Mn2P (space group I4/mcm) / BLYP / atomic volume: 12 Å³ per atom; vs measured: Mn2P (P-62m): volume = 12.26 Å³/atom (diffraction)
K2Au2Se3S (space group Amm2) / DFT-PBEsol (remark: without LO-TO splitting) / highest phonon wavenumber at q = 0 (without LO–TO splitting): 308 1/cm
Fe4Cu5 (space group I4/mmm) / DFT-HSE06 (remark: doubtful: it relaxed to a cell whose proportions differ from the given one's by over 8%) / ΔH_f: 0.1 eV per atom
V2Ir3 (space group Immm), pressurized to 12 GPa / DFT (LDA) / electronic density of states near the Fermi level (within about 0.2 eV): 0.954 states/eV per atom
RuPt2RhAl2 (space group P-4m2) / DFT-HSE06 / ΔH_f: -0.2 eV per atom
SnMoTe4 (space group Pmmn) / r2SCAN+rVV10 / wavenumber of the lowest-lying optical phonon at the Brillouin zone centre (negative if imaginary): 26.68 1/cm
CsLaSSe (space group R3m) / DFT-HSE06 / theoretical bandgap: 3.1 eV
TaZn3 (space group Pm-3m) / DFT (LDA) / atomic volume: 14 Å³ per atom